crystal & space group & case & functional & remark & result & observed \\
\hline
tetragonal magnesium indium selenide & No. 111 & - & LDA & - & theoretical band gap E$_{g}$ 0.92 eV & - \\
chalcopyrite cadmium silicon phosphide & - & uniaxial strain ε = +1% along [100] & PET-OMAD-S (machine-learned potential) & without LO-TO splitting & highest optical phonon frequency at Γ 470 cm^-1 & - \\
spinel zirconium(IV) nitride & - & - & PBEsol & - & atomic volume 13.4 Å^3/atom & Zr3N4 (I-43d): volume 10.94 Å³/atom (diffraction) \\
orthorhombic Na$_{3}$HF$_{2}$ & No. 71 & - & EV93 & - & mean clamped-ion dielectric constant 2.048; directionally averaged long-wavelength refractive index 1.431 & - \\
monoclinic strontium bismuth niobium oxide (Sr$_{2}$BiNbO$_{6}$) & No. 12 & - & PBEsol & - & formation energy per atom -2.54 eV per atom & - \\
tetragonal indium gallium aluminum phosphide (In$_{3}$Ga$_{2}$Al$_{2}$P$_{7}$) & No. 119 & - & r2SCAN & - & min. optical phonon freq. at Γ (imag. as negative) 51.13 cm^-1; κ$_{l}$,avg (300 K) 27.38 W/(m K); κ$_{L}$ (⊥ c, 300 K) 33.00 W/(m K); average κ$_{L}$ at 300 K (isotopically pure) 27.74 W/(m K) & - \\
rhombohedral magnesium lead tin sulfide (Mg$_{2}$Pb$_{2}$SnS$_{5}$) & No. 160 & uniaxial strain ε = +1.2% along [0001] & r2SCAN & - & theoretical smallest direct gap 1.188 eV & - \\
FrTl2NbS4 & I-42m & - & r2SCAN & - & hole effective mass (harmonic mean over directions) 0.723 m₀ & - \\
monoclinic Pb$_{5}$Se$_{4}$Te & No. 12 & - & BLYP & - & theoretical smallest direct gap 0.744 eV & - \\
ScHfP2 & R-3m & - & LAK & - & atomic volume 18.6 Å^3/atom & - \\
monoclinic PbCd$_{3}$Se$_{3}$S & No. 8 & - & LAK & - & conduction-band effective mass 0.69 m₀ & - \\
tetragonal intermetallic Ti$_{3}$Mo$_{2}$Co & No. 123 & - & r2SCAN & - & lattice constant a 3.096 Å; unit-cell parameter c 9.341 Å; density 7.317 g cm⁻³; average nearest-neighbor distance 2.675 Å & - \\
monoclinic InGeS$_{3}$ & No. 12 & - & rVV10 & doubtful & hole effective mass (harmonic mean over directions) 0.598 m₀ & - \\
orthorhombic Mg$_{4}$TeS$_{2}$Se & No. 25 & - & LAK & - & conduction-band effective mass 0.31 m₀ & - \\
triclinic Cu$_{4}$Sn$_{2}$S$_{2}$TeSe$_{3}$ & No. 1 & - & r2SCAN & - & density 5.536 g cm⁻³; average nearest-neighbor distance 2.377 Å; lattice constant a 6.625 Å; unit-cell parameter b 6.914 Å; unit-cell parameter c 6.938 Å; Se–neighbour distance averaged over the 4 closest atoms 2.460 Å & - \\
tetragonal lanthanum zirconium silicide (LaZrSi) & No. 129 & - & LAK & - & theoretical band gap E$_{g}$ 0.00 eV & - \\